First-principles data

Calculations on Ge4Se9 [Pca2_1] with a fit to the RPA's screening (on r2SCAN's bands) yield a range-separation parameter μ of 1.15 Å⁻¹.
Calculations on GdTeI [Pmmn] with HSE06 hybrid DFT yield a calculated direct band gap of 2.15 eV.
With B3LYP, we obtain for LuY3In4(AsO4)8 [I-42m] an E_f of -1.98 eV per atom.
With the study of a defect (r2SCAN, against HSE06's band edges), we obtain for Co on Ga's site in CuAu-ordered InGaP2 [P-4m2] a defect formation energy (DFE) with EF at the center of the band gap, under defect-favoring growth conditions of 1.19 eV.
With the study of doping limits (r2SCAN, against HSE06's band edges), we obtain for CdIn4As4Se [Pmn2_1] a p-type pinning energy relative to the VBM of 0.04 eV and an upper limit of the Fermi level under n-type doping, measured down from the CBM of -0.932 eV.
Calculations on the (011) surface of Ta4Ga2C [Pbam] with r2SCAN meta-GGA yield a work function φ of 3.78 eV.
With r2SCAN meta-GGA, we obtain for Co2Al [P-3m1] a transport spin polarization (negative if minority spins dominate) of 94 %, a smallest principal value of the plasma frequency tensor of 5.51 eV, a plasma frequency maximized over polarization directions of 5.82 eV, a resistivity scaling figure of merit ρ0 × λ of 11.8 10⁻¹⁶ Ω m², a (ρλ)_min (best transport axis) of 11.5 10⁻¹⁶ Ω m² and a ρλ along the worst axis of 12.4 10⁻¹⁶ Ω m².
With r2SCAN+rVV10, we obtain for ZnTiN2 [Pna2_1] a rigidity modulus of 60 GPa and a modulus of elasticity of 161 GPa.
With r2SCAN meta-GGA, we obtain for PrNb2Ir2 [I4/mmm] (remark: 4f moments left out) a magnetic moment per atom of 0.00 μB/atom.
In the lab, NiO (Fm-3m) shows a shear modulus of 84 GPa (298 K, fully dense) and a Young's modulus of 231.9 GPa (single crystal, 298 K). Calculations on bunsenite (NiO) with r2SCAN+rVV10 yield a rigidity modulus of 103 GPa and a modulus of elasticity of 267 GPa.
In the lab, S8O (Pca21) shows a volume of 23.66 Å³/atom (diffraction). With r2SCAN+D4, we obtain for S8O [Pca2_1] a mean atomic volume of 23.7 Å^3/atom.
Calculations on the (01-12) facet of CuPaF6 [R-3] with r2SCAN+rVV10 yield a surface energy γ of 0.26 J/m2.
Calculations on the point defect Be_i in 6H-perovskite Ba3CaRu2O9 with r2SCAN meta-GGA yield a binding energy Eb of one inserted Be atom of 1.66 eV, a ΔV on adding one Be atom of 13.0 Å3 and a change in total magnetization of the cell upon insertion of one Be atom of 0.00 μB.
With DFT (PBEsol), we obtain for Ba7Cu24ZrO32 [P1] (remark: the magnetic order is undecided) a largest local moment of 0.34 μB, a saturation magnetic polarisation Js of 0.02 T and an unsigned degree of spin polarisation at EF of 13 %.
Calculations on the (021) surface of YSc2Mg2 [Cmcm] with r2SCAN meta-GGA yield a work function φ of 3.23 eV.
With the study of a defect (r2SCAN, against HSE06's band edges, with one trapped carrier's self-interaction removed), we obtain for the point defect Cl_i in Ag3NSeO3 [R3c] a defect formation energy (DFE) with EF at the center of the band gap, under defect-favoring growth conditions of 2.56 eV and an energy to form the interstitial from its elemental reservoir at a mid-gap Fermi level of 1.20 eV.
Calculations on the (001) facet of Cu2BeSnS4 [I-42m] with r2SCAN meta-GGA (remark: may be polar) yield a surface energy γ of 1.29 J/m2.
Calculations on the (001) facet of Sr2ZnP2 [Cmc2_1] with r2SCAN+rVV10 (remark: may be polar) yield a surface energy γ of 0.96 J/m2.
Calculations on Ta3W4 [I4/mmm] with r2SCAN meta-GGA yield an incompressibility of 266 GPa.
With r2SCAN+rVV10, we obtain for AcGaO3 [Pm-3m] an E_f of -3.05 eV per atom.
Calculations on Ba2CrWO6 [I4/mmm] with r2SCAN+U yield a magnetic moment per atom of 0.00 μB/atom.
Calculations on the (10-10) facet of NiAs-type PtSb with r2SCAN meta-GGA (remark: on (10−10), next to Pt) yield a dissociative adsorption barrier of gas-phase H2S (r2SCAN) of 0.37 eV, a r2SCAN activation energy for dissociation of adsorbed H2S of 0.51 eV and a DFT-r2SCAN transition-state energy for bond cleavage in H2S of 0.367 eV.
With r2SCAN meta-GGA, we obtain for the (111) facet of KAsSe2 [Cc] (remark: may be polar) a surface energy γ of 0.25 J/m2.
In the lab, Cu2ZnSnSe4 (I-42m) shows a volume of 22.93 Å³/atom (diffraction). Calculations on kesterite Cu2ZnSnSe4 [I-4] with HSE06 hybrid DFT yield a mean atomic volume of 23.5 Å^3/atom.
Calculations on beta-DyAl3 with DFT (PBEsol) yield an E_f of -0.45 eV per atom.
With G0W0@r2SCAN, we obtain for monoclinic InTaO4 (gap: G0W0, wavelength: 589, thickness: 500) a calculated Eg (G0W0, target gap for shifting the spectrum) of 5.73 eV.
As measured, PrGaO3 (Pnma) has a density of 7.399 g/cm³ (perovskite, from unit-cell volume). With r2SCAN meta-GGA, we obtain for PrGaO3 [Pnma] a crystallographic density Dx of 7.33 g/cc and a formation energy ΔEcp relative to the most competing phases of -10 meV atom⁻¹.
With r2SCAN+rVV10, we obtain for La5PdSe4 [I4/mmm] a magnetic moment per atom of 0.00 μB/atom.
Calculations on the (100) surface of BaC4O4 [I4/mcm] with the study of adsorption in HSE06+D4 (starting from r2SCAN+rVV10's structures) yield an E_ads of CO (HSE06+D4) of -0.96 eV.
Calculations on SrY2Se4 [Pnma] with r2SCAN+rVV10 yield an E_f of -2.28 eV per atom.
Calculations on NbV7C8 [Fm-3m] (non-spin-polarized) with r2SCAN meta-GGA yield a crystallographic density Dx of 6.14 g/cc, a cohesive energy of the solid of 6.77 eV per atom and a density of states at the Fermi energy of 0.445 per eV per atom.
With r2SCAN+U, we obtain for MnGa2F6 [Imma] an E_f of -2.62 eV per atom.